[DFT (PBEsol)] Ni3CoBa2Si4 (P-4m2): density = 5.59 g/cm³, energy above competing phases = 89 meV/atom, states at Fermi level = 0.65 per eV per atom
[DFT (r2SCAN)] Mg5RhPd5Pb (I-4m2), (100) surface: surface energy = 1.2 J/m2
[r2SCAN+rVV10] Ta18As5Se4 (P4/nmm): energy of formation = -0.5 eV/atom
[DFT (r2SCAN)] Al2Mo3C (P4_132), (310) slab: surface energy = 2.4 J/m2
[r2SCAN+rVV10] BiPb2NaSe4 (C2/m): bulk modulus = 43 GPa
[r2SCAN+U] β-Mg2P2O7 (C2/m), no spin: volume = 11 Å³/atom; vs experiment: Mg2P2O7 (C2/m): volume 10.69 Å³/atom (diffraction)
[r2SCAN0] Mg16CuCa7F48 (C2/m) (remark: the magnetic order is undecided): net moment = 0.0 μB/atom
[DFT (r2SCAN)] β-MnB, (210) slab: adsorption energy of whole H2O in r2SCAN = -0.64 eV
[r2SCAN+rVV10] WSrO4 (I4_1/amd), (100) slab: surface energy = 0.5 J/m2
[hybrid DFT (HSE06)] WCs2NIBr4 (I4mm): computed least direct gap = 1.61 eV, computed band gap with spin-orbit coupling = 1.29 eV, density = 4.31 g/cm³, energy above competing phases = 94 meV/atom
[hybrid DFT (HSE06)] Cr7NiN8 (P4/mmm): computed band gap = 0.0 eV
[DFT (r2SCAN)] Sn3AuAg3PtLi4 (P3m1): net moment = 0.0 μB/atom